First-principles data

Calculations on chalcopyrite MgSiP2 (I-42d) with PBE yield a theoretical E_gap of 1.37 eV. In the lab, MgSiP2 (I-42d) shows a band gap of 2.2 eV.
Calculations on HfZrSe4 (P4/nbm) with LDA yield a theoretical E_gap of 0.22 eV.
Calculations on Ga4Al2N3As3 (P3m1) (-1% biaxial strain in the (0001) plane) with r2SCAN yield a theoretical E_gap of 0.00 eV.
Calculations on YRh3C (Pm-3m) with HSEsol yield a theoretical E_gap of 0.00 eV.
Calculations on anatase TiO2 (I41/amd) (+4.5% shear strain between [110] and [001]) with HSE06 yield a theoretical E_gap of 3.57 eV. Experimentally, unstrained TiO2 (anatase, I41/amd) has a band gap of 3.2 eV.
Calculations on HfZrGe4Si2O16 (C2/m) (-2.25% biaxial strain in the (001) plane) with HSE06@PBE yield a theoretical E_gap of 3.83 eV.
Calculations on α-quartz GeO2 (P3121) with HSE06@PBE yield a theoretical E_gap of 5.05 eV. Experiment gives it a band gap of 6.6 eV (hexagonal, quartz type).
Calculations on AlNbO4 (P-4m2) (on the lattice of ScNbO4) with r2SCAN yield a theoretical E_gap of 2.13 eV.
Calculations on Ga3AlAs4 (P-4m2) with RPBE yield a theoretical E_gap of 0.95 eV. In experiments on Ga0.75Al0.25As (alloy, F-43m), the band gap is 1.81 eV (film, 300 K, direct, reflectivity).
Calculations on sinoite (Si2N2O) (-1% uniaxial strain along [100]) with r2SCAN+rVV10 yield a theoretical E_gap of 5.61 eV.
With LDA, we obtain for ZrTi2Zn2Sn2 (Fmmm) (-1% biaxial strain in the (010) plane) a theoretical E_gap of 0.00 eV.
Calculations on Mo2Re2SSe7 (P3m1) with r2SCAN+rVV10 yield a theoretical E_gap of 0.00 eV.